First-principles data

Measurements on unstrained RuAl (Pm-3m) find a volume of 13.39 Å³/atom (diffraction). When B2 ruthenium aluminide ([111] axis strained uniaxially by -3%) is calculated with CHGNet 0.3.0 (machine-learned potential), the cell volume per atom is 13.4 Å3/atom.
Experiment gives ZrSi2 (Cmcm) a volume of 16.79 Å³/atom (diffraction). We ran GGA-PBEsol on zirconium disilicide (P6₂22, hexagonal) and found that its cell volume per atom is 16.3 Å3/atom.
We ran LDA on Pb₂CdSn₃Se₆ (C2/m, monoclinic) and found that its cell volume per atom is 26.2 Å3/atom.
We ran HSE12s on Hf₂SiN (P6₃/mmc, hexagonal) and found that its cell volume per atom is 14.7 Å3/atom.
When Na₂CsNbO₄ (I4̄2m, tetragonal) ((001) plane strained biaxially by -2%) is calculated with PET-OMAD-S (machine-learned potential), the cell volume per atom is 17.4 Å3/atom.
In the lab, CsAgCl2 (Cmcm) shows a volume of 29.84 Å³/atom (diffraction). When tetragonal CsAgCl₂ is calculated with HSE06, the cell volume per atom is 32.6 Å3/atom.
When Ba₂MgIn₃ (Cm, monoclinic) (at 2 gigapascals) is calculated with MACE-MPA-0 (machine-learned potential), the cell volume per atom is 31.1 Å3/atom.
Experiment gives NiTe2 (P-3m1) a volume of 22.94 Å³/atom (diffraction). We ran LDA on nickel ditelluride (Pa3̄, cubic) and found that its cell volume per atom is 20.3 Å3/atom.
We ran r²SCAN on Y₄ScAlN₆ (C2/m, monoclinic) and found that its cell volume per atom is 13.2 Å3/atom.
In the lab, unstrained NbPt2 (Immm) shows a volume of 15.60 Å³/atom (diffraction). When NbPt₂ (Immm, orthorhombic) ((001) plane strained biaxially by +1.6%) is calculated with PET-MAD-S 1.6 (machine-learned potential), the cell volume per atom is 16.2 Å3/atom.
We ran r2SCAN+D3(BJ) on Pt₄Se₇S (P3m1, trigonal) and found that its cell volume per atom is 20.8 Å3/atom.
We ran PET-MAD-S 1.6 (machine-learned potential) on MgSe (R3m) and found that its cell volume per atom is 26.4 Å3/atom.
We ran PET-MAD-S 1.6+D3(BJ) (machine-learned potential) on InGaAl₂N₄ (C2/m, monoclinic) (at 2.5 gigapascals) and found that its cell volume per atom is 9.4 Å3/atom.
We ran PET-OMat-S (machine-learned potential) on MoCoRh₅In (Pmmm, orthorhombic) and found that its cell volume per atom is 14.5 Å3/atom.
We ran PET-OMAD-S (machine-learned potential) on MoRu₅ (P6̄2m, hexagonal) and found that its cell volume per atom is 13.6 Å3/atom.
Experimentally, Ti2N (I41/amd) has a volume of 12.58 Å³/atom (diffraction). We ran HSE06 on dititanium nitride (R3̄m, rhombohedral) and found that its cell volume per atom is 12.3 Å3/atom.
When Ba₂Ta₂Se₂OF₂ (I4/mmm, tetragonal) is calculated with HSE06, the cell volume per atom is 19.4 Å3/atom.
We ran r2SCAN+rVV10 on V3S2 (I4/mmm) (at 3 GPa) and found that its cell volume per atom is 14.0 Å3/atom.
When KRhSe2 (P-3m1) is calculated with r2SCAN+D3(BJ)-ATM, the cell volume per atom is 22.8 Å3/atom.
We ran r²SCAN on TiCu₂Ni₂ (I4/mmm, tetragonal) and found that its cell volume per atom is 12.1 Å3/atom.
When L12 CrNi₃ ([001] axis strained uniaxially by -1%) is calculated with MS-PBEl, the cell volume per atom is 10.9 Å3/atom.
We ran SevenNet-l3i5 (machine-learned potential) on Y2CrN (R-3m) (+3% biaxial strain in the (0001) plane) and found that its cell volume per atom is 21.0 Å3/atom.
When NiSiO3 (R-3) (-2.25% uniaxial strain along [0001]) is calculated with HSE06, the cell volume per atom is 8.6 Å3/atom.
We ran GGA-PBEsol on beta-diniobium carbide (P3̄1m, trigonal) and found that its cell volume per atom is 13.7 Å3/atom.